DFT results

Crystal & Symmetry & System & experiment & Theory & Result \\
\hline
PbSn₂HgTe₄ & P2/m, no. 10 & - & - & PET-OMat-S (machine-learned potential) & formation energy -0.25 eV/atom \\
SnGe₃C₂ & P3m1, no. 156 & at 2.5 GPa & - & PET-MAD-S 1.6 (machine-learned potential) & volume 16.4 Å³/atom \\
Sr₂CoIrIn₄ & Amm2, no. 38 & - & - & DFT-PBEsol & density of states within about 0.2 eV of the Fermi level 0.681 states/eV per atom \\
C15 TiCo₂ & - & +3% biaxial strain in the (110) plane & unstrained TiCo2 (Fd-3m): volume = 12.55 Å³/atom (diffraction) & DFT-PBEsol & volume 12.2 Å³/atom \\